r²SCAN+D4 predicts that the orthorhombic La₃NS₃(100) surface [Pnma] has a surface energy σ of 0.55 J m-2.
r²SCAN+U predicts that rhombohedral Nb₈Co₇MgSr₁₆O₄₈ [R3̄] has a crystallographic density Dx of 5.85 g/cc and a decomposition energy (negative if stable) of 5 meV atom⁻¹.
r2SCAN meta-GGA gives the (100) surface of Hg4SeS3 [C2] a surface energy σ of 0.23 J m-2.
r²SCAN+rVV10 predicts that KPb4Se5 [C2/m] has an incompressibility of 45 GPa.
r²SCANh gives cubic MnSr₁₆Ge₁₅O₄₈ [Fm3̄m] (remark: the magnetic order is undecided) a magnetic moment per atom of 0.04 Bohr magnetons per atom.
r²SCAN+rVV10 predicts that tetragonal CuYSb₂ [P4/nmm] has an equilibrium crystal shape (ECS) elongation of 1, a Wulff shape flatness of 1.07, a relative area of the most exposed facet family in the Wulff construction of 20 %, a Wulff-averaged surface energy of 0.95 J m-2, a 5 nm particle formation energy of -0.553 eV atom⁻¹ and a particle sphericity from the Wulff construction of 0.97.
r²SCAN+rVV10 predicts that Ni2Ga3 [P-3m1] has a crystallographic density Dx of 8.07 g/cc, a cohesive energy per atom of 4.22 eV atom⁻¹ and a total DOS at the Fermi energy of 0.258 per eV per atom.
the study of a defect in HSE06 (with r²SCAN's lattice and size correction) predicts that the point defect Ru(Sc) in monoclinic Sc₃BiS₆ [P2₁/m] has an EC − ED (HSE06) of 1.83 eV, a HSE06 acceptor ionisation energy of the defect, measured from the top of the valence band of 1.15 eV and an ionisation energy of the defect's deepest level with respect to the nearer band edge (HSE06) of 1.15 eV.
r²SCAN+U predicts that the LTO NiLa₂O₄(100) surface has an IP of 5.16 eV.
HSE06 hybrid DFT predicts that two-layer pseudowollastonite (CaSiO₃) [C2/c] has a calculated band gap of 6.57 eV.
r²SCAN+rVV10 gives monoclinic Y₁₁La₄S₂₂ [C2/m] a crystallographic density Dx of 4.18 g/cc, a decomposition energy (negative if stable) of -3 meV atom⁻¹, a cohesive energy per atom of 6.06 eV atom⁻¹ and a total DOS at the Fermi energy of 0.07 per eV per atom.
r2SCAN meta-GGA predicts that tetragonal Hf₄CaN₅ [I4/m] has an incompressibility of 247 GPa.
r²SCAN+rVV10 predicts that orthorhombic Cs₂GeTe₄ [Pnma] has a crystallographic density Dx of 5.07 g/cc, a decomposition energy (negative if stable) of -10 meV atom⁻¹ and a cohesive energy per atom of 2.94 eV atom⁻¹. In the lab, Cs2GeTe4 (orthorhombic) shows a density of 5.06 g/cm³ (single crystal, X-ray density from lattice parameters).
r2SCAN meta-GGA predicts that monoclinic Ni₃Ge₄ [C2/m] has a formation energy from the elements of -0.19 eV atom⁻¹.
r²SCAN+rVV10 gives monoclinic GeC₆P₂H₁₈Cl₄ [P2₁/c] an incompressibility of 13 GPa.
r2SCAN meta-GGA predicts that trigonal Ru₃Ba₆O₁₂Cl₂ [P3̄m1] has a magnetic moment per atom of 0.00 Bohr magnetons per atom.
r2SCAN meta-GGA gives the (100) surface of Ca3AuN [Pnma] a surface energy σ of 0.77 J m-2.
r²SCAN+rVV10 predicts that monoclinic CaBa₂P₂ [P2₁/c] has a static permittivity εs in the screened Coulomb potential of a point charge of 16.8.
a fit to the RPA's screening (on r²SCAN's bands) predicts that orthorhombic LaSI [Pbca] has a screening wave vector of 1.23 Å⁻¹.
r²SCAN+D4 gives orthorhombic GeSe [Cmcm] an incompressibility of 26 GPa. Experiment gives GeSe (Pnma) a bulk modulus of 37.9 GPa.
r2SCAN meta-GGA gives the monoclinic PdLi₂O₃(001) surface [C2/m] (remark: may be polar) a surface energy σ of 2.39 J m-2.
r2SCAN meta-GGA predicts that the orthorhombic MnRb₂O₄(001) surface [Pnma] has a surface energy σ of 0.24 J m-2.
a fit to the RPA's screening (on r²SCAN's bands) gives BSe [R-3m] a screening wave vector of 1.30 Å⁻¹.
HSE06 hybrid DFT gives LiNbO3-type FeScO3 [R3c] a calculated band gap of 4.00 eV.